Q: What does HSEsol give for a Cd_Y center (site 3 of 4) in YInN2 (Imm2) (1 of 8 replaced)?
A: The computed largest energy gap near the Fermi level is 0.481 eV, the computed HOMO-LUMO energy gap ΔEHL is 0.068 eV and the largest single-site spin moment (m_max) is 0.155 μ_B.

Task: estimate the PBE0 result for wurtzite CdS.
Answer: computed largest energy gap near the Fermi level 3.101 eV and computed HOMO-LUMO energy gap ΔEHL 3.101 eV
In the lab, it shows a band gap of 2.5 eV.

Task: estimate the DFT-r2SCAN result for a P_O center (next to 1 Ti and 2 Zr) in ZrTiO4 (Pmc21) (1 of 16 replaced) (remark: doubtful).
Answer: computed largest energy gap near the Fermi level 1.207 eV
Experiment gives undoped ZrTiO4 (alloy, Pbcn) a band gap of 3.65 eV (diffuse reflectance at room temperature).

Task: estimate the DFT (LDA) result for a Na_Mg center in Mg2ZnO3 (P-3m1) (1 of 8 replaced).
Answer: computed largest energy gap near the Fermi level 3.127 eV and computed HOMO-LUMO energy gap ΔEHL 0.000 eV

Q: What does RPBE give for Pb substituting for Cu in chalcopyrite CuInS2 (I-42d) (1 in 8)?
A: The computed largest energy gap near the Fermi level is 0.268 eV and the computed HOMO-LUMO energy gap ΔEHL is 0.000 eV.
Experiment gives undoped CuInS2 (chalcopyrite, I-42d) a band gap of 1.53 eV (single crystal, 300 K, spectroscopic ellipsometry).

Task: estimate the DFT-r2SCAN result for Zr3Si5C8 (P-4).
Answer: computed largest energy gap near the Fermi level 0.668 eV and computed HOMO-LUMO energy gap ΔEHL 0.668 eV

Q: What does PBE+D3(BJ) give for a neutral Se_i center in W5S6Se4 (Cm) (30-atom supercell)?
A: The computed largest energy gap near the Fermi level is 0.875 eV and the computed HOMO-LUMO energy gap ΔEHL is 0.875 eV.

Q: What does DFT-HSE06 give for a neutral S_Au center in LiAuS (Fddd) (24-atom supercell)?
A: The computed largest energy gap near the Fermi level is 1.739 eV, the computed HOMO-LUMO energy gap ΔEHL is 0.702 eV, the total spin magnetic moment of the cell is 1 μ_B and the largest single-site spin moment (m_max) is 0.226 μ_B.

Q: What does DFT-HSE06 give for a neutral V_N center (site 2 of 4) in α-Si3N4 (P31c) (28-atom supercell)?
A: The computed largest energy gap near the Fermi level is 3.097 eV, the computed HOMO-LUMO energy gap ΔEHL is 0.000 eV, the total spin magnetic moment of the cell is 1 μ_B and the largest single-site spin moment (m_max) is 0.110 μ_B.
Experimentally, undoped Si3N4 (P31c) has an optical gap of 5.6 eV (powder, diffuse reflectance edge).

Q: What does DFT-r2SCAN give for rock salt PbTe?
A: The computed largest energy gap near the Fermi level is 0.993 eV and the computed HOMO-LUMO energy gap ΔEHL is 0.993 eV.
In experiments on it, the band gap is 0.29 eV (bulk).

Q: What does HSE06@PBE give for a neutral C_i center in Zn3CS (R32) (30-atom supercell)?
A: The computed largest energy gap near the Fermi level is 1.214 eV and the computed HOMO-LUMO energy gap ΔEHL is 1.214 eV.

Task: estimate the DFT-PBEsol result for a neutral V_Se center (site 2 of 3) in Zn2SSe (P3m1) (36-atom supercell).
Answer: computed largest energy gap near the Fermi level 1.494 eV and computed HOMO-LUMO energy gap ΔEHL 1.494 eV

Q: What does PBE+U give for TiO2 (Fd-3m)?
A: The computed largest energy gap near the Fermi level is 3.643 eV and the computed HOMO-LUMO energy gap ΔEHL is 3.643 eV.
Measurements on TiO2 (phase not stated) find a band gap of 3.03 eV (0 K).

Task: estimate the DFT-PBEsol result for MgZn2Se3 (P3m1).
Answer: computed largest energy gap near the Fermi level 1.445 eV and computed HOMO-LUMO energy gap ΔEHL 1.445 eV

Task: estimate the MS2 result for Ge5Si3 (P3m1).
Answer: computed largest energy gap near the Fermi level 0.513 eV and computed HOMO-LUMO energy gap ΔEHL 0.513 eV

Task: estimate the PBE0 result for alpha-AgCuPO4.
Answer: computed largest energy gap near the Fermi level 2.444 eV and computed HOMO-LUMO energy gap ΔEHL 1.308 eV